First-principles data

Task: estimate the LDA result for stannite-type Cu2HgSiTe4 ([100] axis strained uniaxially by +1.6%).
Answer: energy relative to the unstrained cell 0.942 meV/atom and uniaxial stress, positive in tension 0.712 GPa

Task: estimate the r²SCAN result for Nb6RuIr in Pm-3.
Answer: density 10.38 g/cm³, mean distance to the nearest neighbour 2.642 Å, lattice constant a 5.144 Å, mean distance from Ir to its 12 nearest neighbours 2.877 Å and mean distance from Ru to its 12 nearest neighbours 2.874 Å

Q: What does r²SCAN give for Fr2NaTl3Cl6 in Amm2?
A: The formation energy is -1.58 eV per atom.

Task: estimate the BEEF-vdW result for BaLa2Ru in R3m.
Answer: volume 39.0 Å³ per atom

Q: What does GGA-PBEsol give for ZnMoSe4 in P2/c (remark: without LO-TO splitting)?
A: The highest zone-center phonon frequency is 271 cm⁻¹.

Q: What does r²SCAN give for Sc4GaN5 in Immm?
A: The lowest optical phonon at the zone centre (negative if imaginary) is 48.85 cm⁻¹.

Q: What does GGA-PBEsol give for B7P2As3Sb2 in R3m ((11-20) in-plane biaxial strain of +3.6%, no out-of-plane cell relaxation)?
A: The mean in-plane stress, positive in tension is 10.87 GPa.

Task: estimate the GGA-PBEsol result for YGa in Cmcm (remark: doubtful: it relaxed to a cell whose proportions differ from the given one's by over 8%).
Answer: volume 23.2 Å³ per atom
Measurements on it find a volume of 23.79 Å³/atom (diffraction).

Q: What does GGA-PBEsol give for MgNbI4 in R-3m (in the MgVI4 lattice)?
A: The density of states within about 0.2 eV of the Fermi level is 0.605 states/eV per atom.

Task: estimate the GGA-PBEsol result for AgAlTe2 in R-3m.
Answer: elastic constant C13 53.19 GPa, elastic constant C33 89.94 GPa, elastic constant C44 26.41 GPa, Drude plasma energy (mean over directions) 3.804 eV, Drude plasma energy (in the basal plane) 3.700 eV and Drude plasma energy (along c) 4.004 eV

Q: What does GGA-PBEsol give for MgHgSi2Sb4 in I-4?
A: The volume is 29.8 Å³ per atom.

Q: What does r²SCAN give for Zn4SSeTe2 in P-42m?
A: The formation energy is -0.70 eV per atom.